Computed values

Ba₂SnGeO₆ (P4/mmm), m/n superlattice, m = 1, n = 1 by PBEsol+D3(BJ) (remark: doubtful) => D(E) averaged from about 0.4 eV below to about 0.4 eV above EF 0.023 states/eV per atom
Ti₂MoWSe₂S₂ (P3m1), m/n superlattice, m = 1, n = 1 by PBEsol => calculated density 8.202 g/cm3, average nearest-neighbor distance 2.455 Å, unit-cell parameter a 3.247 Å, lattice parameter c 13.25 Å, mean bond length at the Mo site for 6-fold coordination 2.518 Å, mean bond length at the W site for 6-fold coordination 2.522 Å
Zr2SO (P-6m2) by HSE06 => computed bandgap 0.00 eV
Cs₂V₂I₃Br₃ (P6̄m2), m/n superlattice, m = 1, n = 1 by r2SCAN => ΔHf -1.56 eV/atom
Li₂TeO₃ (Cc) by SevenNet-0 (machine-learned potential) => atomic volume 13.2 Å³ per atom; vs lab value: Li2TeO3 (C2/m): volume = 27.53 Å³/atom (diffraction)
HfZrTi2Si4 (P-1), 2 + 2 superlattice by PBEsol => atomic volume 15.8 Å³ per atom
NbS₂, sheet by PBE+D3(BJ) => ΔHf -1.06 eV/atom
ZrMoGe2Si2 (Amm2) by PET-OMAD-S (machine-learned potential) => ΔHf -0.38 eV/atom
TiNbCo2Pt2Al2 (Pmmm), 1 + 1 superlattice by MACE-MPA-0 (machine-learned potential) => atomic volume 14.2 Å³ per atom
3R-MoSSe (R3m) by LDA => atomic volume 18.2 Å³ per atom
TaNbW2S4Se4 (Pm), 1 + 1 superlattice by r2SCAN => D(E) averaged from about 0.4 eV below to about 0.4 eV above EF 0.393 states/eV per atom
NiPt2 (Fm-3m) by MACE-MPA-0 (machine-learned potential) => ΔHf 0.22 eV/atom
CuTaO3 (R-3c) by LDA => CBM effective mass 0.55 m0
HfSe₂, sheet by optB86b-vdW => CBM depth below vacuum 5.62 eV
SrEuSi₄ (I4̄m2) by r2SCAN => ΔHf -0.49 eV/atom
HfTiTaNbN₄ (P2), m/n superlattice, m = 2, n = 2 by SevenNet-0 (machine-learned potential) => ΔHf -1.40 eV/atom